In4Ga2P5As (P3m1), +4.5% uniaxial strain along [1-100], other dimensions held | HSE06 | calculated E_g (direct) 0.606 eV | E_strained − E_unstrained 18.66 meV per atom | σ (uniaxial, tension positive) 5.289 GPa
ordered ZnS0.2Te0.8 (Imm2) | HSE06 | calculated E_g (direct) 2.043 eV
BeCdZn2TeSe3 (Pm) | r2SCAN50 | calculated E_g (direct) 3.865 eV
ScZn3AlO6 (R3m) | LDA | calculated E_g (direct) 2.281 eV
Pb3As2O8 (C2/m) | LAK | calculated E_g (direct) 3.973 eV
MgGaSiN3 (Cc), +2% biaxial strain in the (001) plane | mTASK | calculated E_g (direct) 4.991 eV
Zn2STe (I-42d) | HSE06 | calculated E_g (direct) 2.499 eV
BaInAlO4 (I4mm) | SCAN+rVV10 | calculated E_g (direct) 1.916 eV
Mg2PN3 (Cmc2_1), (100) plane strained biaxially by -1.2% | mBEEF | calculated E_g (direct) 5.335 eV
C4H4O2 (P21) | HSE06+D3 | calculated E_g (direct) 5.045 eV
C7H6N2 (P2_1) | sX-LDA | calculated E_g (direct) 4.109 eV
corundum-type gallia, shear strain of +2.25% between the [0001] and [11-20] directions | HSE06 | calculated E_g (direct) 4.843 eV | E_strained − E_unstrained 1.306 meV per atom | stress in shear 1.893 GPa [experiment: unstrained Ga2O3 (α (corundum), R-3c): smallest direct gap 5.3 eV]
KYHfTiO6 (F-43m), under 8 GPa | MS1 | calculated E_g (direct) 2.793 eV
ZrSn4S4Se6 (P3m1) | HSE06+D3(BJ) | calculated E_g (direct) 1.596 eV | median energy of optical excitations 5.373 eV
chalcopyrite copper aluminum telluride, (001) plane strained biaxially by -3% | BLYP | calculated E_g (direct) 1.430 eV [experiment: unstrained CuAlTe2 (I-42d): band gap 2.06 eV (approximate)]
Cs2K3AuO2Te (P-4m2) | HISS | calculated E_g (direct) 2.955 eV
CClN (Pmmn), under 4.5 GPa | DD-r2SCANH | calculated E_g (direct) 8.927 eV
Ba3SrTaNbO9 (P3m1), +3% biaxial strain in the (0001) plane, other dimensions held | evGW@r2SCAN | calculated E_g (direct) 5.467 eV
carbon dioxide (C2/c), under 1.5 GPa | rVV10 | calculated E_g (direct) 6.310 eV
Hg2Zn5Te7 (I-4m2) | HSE12s+SOC | calculated E_g (direct) 1.020 eV | direction-averaged hole mass m_h (harmonic mean) 0.191 mₑ
AgInOS (P2_1/c) | HSE06 | calculated E_g (direct) 1.176 eV | median energy of optical excitations 5.679 eV
moganite (silicon dioxide), shear strain of +4.5% between the [010] and [001] directions | HSE06 | calculated E_g (direct) 7.968 eV [experiment: unstrained SiO2 (P42/mnm): optical gap 8.75 eV (single crystal, 290 K, optical absorption threshold)]
RuAl2 (Fddd), uniaxial ε_[010] = +3.6%, ε_⊥ = 0 | TASK | calculated E_g (direct) 1.415 eV
MgZn3Hg2Te6 (C2), (001) plane strained biaxially by +1.6% | optB88-vdW | calculated E_g (direct) 0.571 eV
C12H10P2Te2 (P1), under 2 GPa | LMBJ | calculated E_g (direct) 1.020 eV
ordered Cd0.5Hg0.5Se0.25Te0.75 (Amm2) | HSE06 | calculated E_g (direct) 0.434 eV
ordered Zn0.5Cd0.5GePAs (C2), shear strain of +4.5% between the [010] and [100] directions | HSE06 | calculated E_g (direct) 1.124 eV | direction-averaged hole mass m_h (harmonic mean) 0.182 mₑ | E_strained − E_unstrained 7.848 meV per atom | stress in shear 2.470 GPa
Ga4Al3N3As4 (Imm2), (010) plane strained biaxially by +1% | HSE06 | calculated E_g (direct) 0.535 eV
C3H5N9 (P-1), under 1.5 GPa | LDA | calculated E_g (direct) 3.157 eV
Al2Se3S2 (Cm), uniaxial ε_[010] = +2%, ε_⊥ = 0 | HSE06 | calculated E_g (direct) 3.011 eV | direction-averaged hole mass m_h (harmonic mean) 1.126 mₑ | E_strained − E_unstrained 2.749 meV per atom | σ (uniaxial, tension positive) 1.861 GPa
gallium sesquisulfide (R-3m), under 6 GPa | HSE06+D3(BJ) | calculated E_g (direct) 1.303 eV [experiment: Ga2S3 (monoclinic, Cc) at ambient pressure: band gap 3.05 eV (single crystal, 300 K, thermoreflectance)]
MgPb3S2SeTe (I4mm) | LDA (VWN) | calculated E_g (direct) 0.721 eV